| Crystal | Space group | Case | Theory | Result | experiment |
|---|---|---|---|---|---|
| CaAuO2 | C2/m | - | HSE06 | computed E_g^dir 2.395 eV | - |
| o-HfO2 | Pca21 | -3% strain applied along the [010] axis | vdW-DF | computed E_g^dir 4.447 eV | unstrained HfO2 (monoclinic, P21/c): smallest direct gap = 5.61 eV (powder, 300 K, diffuse reflectance) |
| GaAl5Sb6 | Pmm2 | - | HSE06 | computed E_g^dir 1.734 eV | - |
| ScGaAl2O6 | R3m | - | PBEsol | computed E_g^dir 3.125 eV | - |
| NaSbTe2 | R-3m | - | GW (G0W0 from r2SCAN) | computed E_g^dir 1.574 eV | NaSbTe2 (alloy, Fm-3m): band gap = 0.47 eV |
| Cd5S3Se2 | I-4m2 | -1% strain applied along the [001] axis | HSE06 | computed E_g^dir 1.764 eV; strain energy 0.233 meV per atom; uniaxial stress (tension positive) -0.273 GPa | - |
| AgAlSe2 | R-3m | - | GW (G0W0 from HSE06) | computed E_g^dir 2.768 eV | AgAlSe2 (I-42d): band gap = 2.55 eV |
| BeSe | P-3m1 | - | M11 | computed E_g^dir 9.500 eV | BeSe (zincblende, F-43m): smallest direct gap = 5.5 eV (direct gap at zone centre) |
| CuAl2Se3I | Cm | at 8 GPa | PBEsol | computed E_g^dir 1.201 eV | - |
| CaY2TiO6 | R3 | - | GW (G0W0 from HSE06) | computed E_g^dir 6.278 eV | - |
| Ca2LaBiO6 | C2/m | - | HISS | computed E_g^dir 4.058 eV | - |
| PbBrI | R-3m | -1% biaxial strain in the (0001) plane | HSE12s | computed E_g^dir 2.857 eV | - |
| W3MoS5Se3 | P3m1 | - | B3LYP | computed E_g^dir 1.899 eV | - |
| ZnS | P3m1 | -1.5% (10-10) biaxial strain, out-of-plane dimension fixed | v2-sregTM | computed E_g^dir 2.450 eV | unstrained ZnS (zinc-blende, F-43m): band gap = 3.67 eV (298 K, direct, optical absorption) |
| Ga6AlAsSb6 | Imm2 | +1% uniaxial strain along [100], other dimensions held | PBEsol | computed E_g^dir 0.150 eV | - |
| HfZrO4 | I-4m2 | biaxially strained by -1.5% in the (001) plane | DD-r2SCANH | computed E_g^dir 7.126 eV | - |
| Zn2PbO4 | Fd-3m | - | HSE06 | computed E_g^dir 1.079 eV; Hill shear modulus 45.21 GPa; Hill-averaged Young's modulus 123.7 GPa; stiffness matrix element C11 182.8 GPa; stiffness matrix element C12 142.4 GPa; stiffness matrix element C44 76.96 GPa | - |
| Ga4CO4 | I-4 | +1.5% uniaxial strain along [110] | HSE06 | computed E_g^dir 3.460 eV | - |
| CdBeSSe | P3m1 | - | optB86b-vdW | computed E_g^dir 1.612 eV | - |
| BeTe | F-43m | -0.75% strain applied along the [110] axis | CAM-B3LYP | computed E_g^dir 7.219 eV; strain energy 0.630 meV per atom; uniaxial stress (tension positive) -0.950 GPa | unstrained BeTe (F-43m): smallest direct gap = 4.1 eV (298 K) |
| ScInN2 | Pmmn | - | HSE06 | computed E_g^dir 3.131 eV | - |
| GaP | P42/mnm | - | SCAN0 | computed E_g^dir 2.929 eV | GaP (F-43m): smallest direct gap = 2.8 eV |
| CaCdSn2P4 | I-4 | - | HSE06 | computed E_g^dir 1.488 eV | - |
| AgAlTe2 | I-42d | biaxially strained by -1.6% in the (110) plane | AM05 | computed E_g^dir 1.191 eV | unstrained AgAlTe2 (I-42d): band gap = 2.27 eV |
| Ag2HgGeS3Te | Cm | - | HSE06 | computed E_g^dir 0.934 eV; directional harmonic mean hole mass ⟨1/m_h*⟩⁻¹ 0.723 m₀ | - |
| Cd3ZnSe3Te | Cm | at 1.5 GPa | HSE06 | computed E_g^dir 1.399 eV | - |
| Sr3ZnO4 | I-42m | - | HSE06 | computed E_g^dir 3.774 eV | - |
| SiGe | C2/m | at 2 GPa | HSE06 | computed E_g^dir 1.386 eV | - |
| Sc2InN3 | C2/c | - | LDA (VWN) | computed E_g^dir 1.423 eV | - |
| AlBN2 | R3m | +2.25% shear strain between [1-100] and [0001] | DD-r2SCANH | computed E_g^dir 5.971 eV | - |
| SnSi5 | I-4m2 | +3.6% uniaxial strain along [110] | HSE06 | computed E_g^dir 0.750 eV | - |
| SnGeSi6 | Pm | - | LC-ωPBE | computed E_g^dir 4.888 eV | - |